Computed values

formula & symmetry & method & volume per atom [Å³/atom] & observed \\
\hline
TiGe2O6 & C2 & MACE-MPA-0 (machine-learned potential) & 16 & - \\
rhombohedral Ga$_2$NP & R3m & PET-OMat-S (machine-learned potential) & 16 & - \\
Y4NiPt3Sb4 & P-43m & SevenNet-l3i5 (machine-learned potential) & 24 & - \\
cubic nickel cobalt sulfide & Fd$\bar{3}$m & r2SCAN meta-GGA & 14 & - \\
Sc2In2AlGa3O12 & R3 & SevenNet-0 (machine-learned potential) & 11 & - \\
AlGaPAs & Cm & revPBE+D3(BJ) & 21 & - \\
vacancy-ordered double perovskite rubidium hexachlorostannate & - & r2SCAN meta-GGA & 29 & volume 28.94 Å³/atom (diffraction) \\
ZrTiSi2 & Pmn21 & DFT (PBE) & 16 & - \\
ilmenite (TiFeO$_3$) & - & PET-OMat-S (machine-learned potential) & 11 & volume 10.53 Å³/atom (diffraction) \\
SnO2 & P42/nmc & rigid-ion Morse (force field) & 12 & SnO2 (P42/mnm): volume 11.91 Å³/atom (diffraction) \\
cubic ordered Ba$_{0.25}$Sr$_{0.75}$ & Fm$\bar{3}$m & PET-OMAD-S (machine-learned potential) & 53 & - \\
cubic MnCoAlSi & F$\bar{4}$3m & r2SCAN meta-GGA & 11 & - \\